DFT results

## Te7S2 in C2
r2SCAN+rVV10 results
B0: 23 GPa

## MgCdI4 in I-4, #82
r2SCAN+rVV10 results
B0: 12 GPa

## PtAlGe in F-43m, #216
PBEsol results
B0: 140 GPa

## SrBiSb in Cmmm, #65
r2SCAN+rVV10 results
B0: 39 GPa

## BeNH in P-3m1, #164
r2SCAN+rVV10 results
B0: 70 GPa

## Fe3O5 in C2/c, #15
r2SCAN+U results
B0: 186 GPa

## Ti4VMo3C8 in R-3m, #166
PBEsol results
B0: 313 GPa

## Mn3CoPd2 in P-3m1
r2SCAN results
B0: 151 GPa

## YAlSe2S in Pnma, #62
r2SCAN+rVV10 results
B0: 84 GPa

## Li4MgZr15N20 in Pm, #6
r2SCAN results
B0: 220 GPa

## ZrTe3 in P2_1/m, #11
r2SCAN+rVV10 results
B0: 34 GPa

## KNaCuAsSe4 in I-4, #82
r2SCAN+rVV10 results
B0: 31 GPa

## CuAlSiO4 in R-3, #148
r2SCAN+U results
B0: 127 GPa

## Mn5Sn7 in I4mm, #107
r2SCAN results
B0: 54 GPa

## Zr2B2C in P6_3/mmc, #194
PBEsol results
B0: 241 GPa

## YGaSi in Cmcm, #63
r2SCAN results
B0: 86 GPa

## ZnSiAs2 in P-42c
r2SCAN+rVV10 results
B0: 80 GPa

## NbSe4 in P4/mcc, #124
r2SCAN results
B0: 56 GPa

## Hf4TaReTe4 in Cmmm, #65
r2SCAN+rVV10 results
B0: 63 GPa

## Cu2HfTa2WO11 in C2/c, #15
r2SCAN+U results
B0: 183 GPa

## L12 TiAl3 in Pm-3m, #221
r2SCAN results
B0: 116 GPa
experiment: TiAl3 (I4/mmm): bulk modulus = 97 GPa (ultrasonic pulse echo)

## CoGe2 in Fm-3m, #225
PBEsol results
B0: 142 GPa

## WBSe3 in P-3m1, #164
r2SCAN+rVV10 results
B0: 51 GPa

## InO(NO3) in P-1, #2
r2SCAN+rVV10 results
B0: 34 GPa

## Zr3C2Bi in P63/mmc
r2SCAN results
B0: 147 GPa

## Ru2InGa4Al in Pnnm, #58
r2SCAN results
B0: 116 GPa

## CsZn2SiAs3 in P42/mmc
r2SCAN results
B0: 52 GPa

## RbPd2S3 in R-3m, #166
r2SCAN+rVV10 results
B0: 36 GPa

## CuMg5O6 in C2, #5
r2SCAN+U results
B0: 166 GPa

## LuNi2B2C in I4/mmm
r2SCAN results
B0: 204 GPa

## Ga2BiSb in I-42d
r2SCAN+rVV10 results
B0: 50 GPa

## Cs2Pd in Fm-3m, #225
PBEsol results
B0: 10 GPa